CrRuP (Pnma) by rSCAN => largest single-site spin moment (m_max) 3.233 μB, median optical transition energy 1.952 eV
CdHg3S2Te2 (R3m), +2% uniaxial strain along [1-100], other dimensions held by Stillinger-Weber (force field) => strain energy per atom 2.794 meV atom⁻¹, uniaxial stress (tension positive) 1.542 GPa
Cu2CaSiTe4 (I-42m) by r²SCAN => ΔEf -0.48 eV per atom
AgCd2GaS2Se2 (Cm) by HSE => cell length a 15.17 Å, length of lattice vector b 4.085 Å, c-axis length 7.312 Å, crystallographic density Dx 5.107 g/cm^3, nearest-neighbor distance averaged over all atoms 2.450 Å, β angle of the conventional unit cell 116.4 °
SnHgZn2S4 (I-42m), -2% biaxial strain in the (001) plane by r²SCAN => reciprocal of the direction-averaged inverse hole effective mass 1.646 m_0, strain energy per atom 3.023 meV atom⁻¹, average in-plane stress (tensile positive) -1.047 GPa
Ti5S6Te4 (P3m1), on the lattice of Hf5S6Te4 by TASK => computed electronic band gap 0.00 eV
Sr3NiSb2O9 (P-3m1) by GGA-PBEsol => net magnetic moment μ 0.13 Bohr magnetons per atom
In4SeS (R-3m) by r2SCAN+SOC => computed electronic band gap 0.00 eV
delafossite AgAlO2 (R-3m) by HSE06+BSE => median optical transition energy 5.319 eV
FeZn6 (Fm-3m) by MACE-MPA-0 (machine-learned potential) => ΔEf 0.00 eV per atom
Nb6W5Ni (Immm) by HISS => computed electronic band gap 0.00 eV
Ir2CoAl4 (P4/mmm) by MS1 => net magnetic moment μ 0.08 Bohr magnetons per atom
C18H16N2O4 (P-1), at 1.5 GPa by PET-OMat-S+D3(BJ) (machine-learned potential) => cell volume per atom 8.6 Å³/atom; vs experimental value: C18H16N2O4 (P-1) at ambient pressure: volume = 9.92 Å³/atom (293 K, diffraction)
TaTi7N4 (P3m1) by r²SCAN => ΔEf -1.40 eV per atom
TaW3Se8 (P-6m2), +0.8% biaxial strain in the (0001) plane by rev-vdW-DF2 => density of states N(E) averaged over approximately EF ± 0.4 eV 0.220 states/eV per atom, strain energy per atom 1.739 meV atom⁻¹, average in-plane stress (tensile positive) 1.727 GPa
CdZn7S6Se2 (P3m1) by LDA (remark: doubtful: it includes the strain energy of another functional's geometry) => ΔEf -0.72 eV per atom
SrCaY4O8 (F-43m) by MS1 => cell volume per atom 16.4 Å³/atom
ZrNbC (P-3m1) by r2SCAN-L => cell volume per atom 15.6 Å³/atom
Ga2AsSb (Fdd2), I-4 order by SevenNet-0 (machine-learned potential) => ΔE relative to the I-42d configuration 0.000 meV atom⁻¹
CaPt2AlGa (P4/nmm), on the lattice of CaPt2AlSi by HSE => computed electronic band gap 0.00 eV
Ti4C3O (Cmmm) by PBEsol+DMFT => largest persistent d-electron local moment in the paramagnet 0.052 μB, maximum instantaneous local moment of a d shell 1.500 μB, quasi-particle mass in units of the bare band mass 1.119
Sn4Ge4SeSTe6 (P-1), +2.4% biaxial strain in the (001) plane by r²SCAN => cell length a 7.621 Å, length of lattice vector b 8.749 Å, c-axis length 8.583 Å, crystallographic density Dx 5.851 g/cm^3, nearest-neighbor distance averaged over all atoms 2.895 Å, minimum first-shell distance around S 2.864 Å
HfCuF6 (R-3) by GGA-PBEsol => cell volume per atom 14.7 Å³/atom
Cd3W2N6 (I4/mmm) by vdW-DF-cx => density of states N(E) averaged over approximately EF ± 0.4 eV 0.146 states/eV per atom